r²SCAN gives diamond cubic Si (space group Fd-3m) (remark: doubtful: it includes the strain energy of another functional's geometry) an energy per atom referenced to the I-43m structure of -108.2 meV/atom. WC predicts that TaNi<sub>2</sub> (space group I4/mmm) (P = 15 GPa) has a DOS within ~0.2 eV of E<sub>F</sub> of 0.437 states/eV per atom and a mean carrier speed at the Fermi energy of 4.230 10⁵ m/s. HSE06@PBE gives Ge<sub>3</sub>HfO<sub>8</sub> (space group C2/m) a computed electronic band gap of 3.84 eV. LDA gives ScInN<sub>2</sub> (space group P4/mmm) an E<sub>f</sub> of -1.31 eV atom⁻¹. PBE0@PBE predicts that BaAlBO3F2 (space group P-62c) (-0.5% biaxial strain in the (0001) plane) has a computed electronic band gap of 9.09 eV. Experiment gives unstrained BaAlBO3F2 (P-62c) an optical gap of 7.52 eV (UV absorption edge). r²SCAN predicts that rutile TiO<sub>2</sub> (space group P4<sub>2</sub>/mnm) has a computed electronic band gap of 2.18 eV. In the lab, it shows a band gap of 3.0 eV (rutile). rev-vdW-DF2 gives Nb1 Te4 W1 (space group #187) (under biaxial strain of -1% in the (0001) plane) a DOS within ~0.2 eV of E<sub>F</sub> of 0.609 states/eV per atom, a strain energy of 2.538 meV/atom and a ⟨σ<sub>∥</sub>⟩ (tension positive) of -1.386 GPa. RPBE gives Sn<sub>3</sub>Ge<sub>5</sub> (space group Cm) ([010]–[100] shear strain: +6.75%) a DOS within ~0.2 eV of E<sub>F</sub> of 0.149 states/eV per atom, a strain energy of 10.13 meV/atom and a shear stress component of 1.558 GPa. r²SCAN predicts that B19 MoIr (-2% uniaxial deformation along [010]) has a unit-cell edge length a of 4.455 Å, a lattice constant b of 2.706 Å, a unit-cell parameter c of 4.848 Å, a theoretical density of 16.37 g/cm³, an average nearest-neighbor distance of 2.706 Å and a shortest Mo nearest-neighbour distance of 2.706 Å. Experimentally, MoIr (Pmma) has a = 4.429, b = 2.752, c = 4.804 Å (diffraction, on the paper's own axes). GGA-PBEsol predicts that AgAu<sub>2</sub>Sn (space group R3m) has an atomic volume of 18.6 Å^3/atom. r²SCAN gives Cu<sub>3</sub>PS<sub>4</sub> (space group Pm) a DOS within ~0.4 eV of E<sub>F</sub> of 0.420 states/eV per atom and a ΔE vs. Pmn21 order of 129.0 meV/atom. GGA-PBEsol predicts that TiTaNb<sub>2</sub>Ni<sub>8</sub> (space group R3m) has an atomic volume of 12.4 Å^3/atom. GGA-PBEsol gives Ti<sub>2</sub>HfCN<sub>2</sub> (space group P3m1) (-4.5% equibiaxial strain in (11-20)) an atomic volume of 9.6 Å^3/atom. GGA-PBEsol gives IrCo (space group R-3m) (-0.5% biaxial strain in the (0001) plane) a net spin moment of 0.00 Bohr magnetons per atom. GGA-PBEsol predicts that InAlSb2 (space group P-4m2) (+2% biaxial strain in the (110) plane, other dimensions held) (remark: doubtful: the gap is so narrow that the bands may be inverted) has a conduction-band effective mass of 0.02 mₑ. GGA-PBEsol predicts that In<sub>4</sub>GaP<sub>5</sub> (space group Imm2) has a conduction-band effective mass of 0.06 mₑ.